DFT results

Compound & Symmetry & Case & experiment & Method & Remark & Calculated band gap [eV] \\
\hline
Y2SiCrO8 & I-4, no. 82 & under 6 GPa & - & revPBE0 & - & 2.8 \\
YScAu2Si2 & P3m1, no. 156 & under 8 GPa & - & mBEEF & - & 0.0 \\
Y4BiTe3 & P2/c & - & - & DFT-LDA & - & 0.0 \\
Sr3Mg2Sb4 & C2/m, no. 12 & - & - & DFT (PBEsol) & - & 0.0 \\
HgS & P3m1 & - & HgS (phase not stated): band gap 2.0 eV (pigment vermilion) & B3PW91 & - & 0.4 \\
FrKNaSb & P-3m1, no. 164 & - & - & vdW-DF-cx & - & 0.3 \\
ludlockite PbFe4As10O22 & - & - & - & rVV10 & not the ground state & 0.2 \\
La2Au6Al & P-3m1, no. 164 & +1.6% uniaxial deformation along [0001], cell otherwise fixed & - & DFT-LDA & - & 0.0 \\
Cu2Co2TeO6 & C2/m, no. 12 & - & - & r2SCAN meta-GGA & - & 0.7 \\
scheelite calcium tungstate & - & [110]–[001] shear strain: +2.25% & - & r2SCAN meta-GGA & - & 4.5 \\
orthorhombic AgCNS & Pnnm, no. 58 & uniaxial strain ∥ [001]: +2% & AgCNS (C2/c): band gap 3.4 eV (powder, nanostructure, diffuse reflectance) & DD-RSH-CAM & - & 4.8 \\
Mo2Re2S5TeSe2 & Pm, no. 6 & - & - & r2SCAN+D3(BJ) & - & 0.0 \\
Rb4TeSSe4 & Cm, no. 8 & biaxial ε∥ = +0.8%, (100) plane & - & r2SCAN meta-GGA & - & 1.1 \\
Bi2Sn3P6 & R3m & - & - & DFT (PBEsol) & - & 0.0 \\
Sn2NiF6 & P-3, no. 147 & spin-unpolarized & - & r2SCAN meta-GGA & - & 0.0 \\
VPt2SSe5 & P3m1, no. 156 & AFM stacking of FM (0001) layers & - & rVV10 & - & 0.0 \\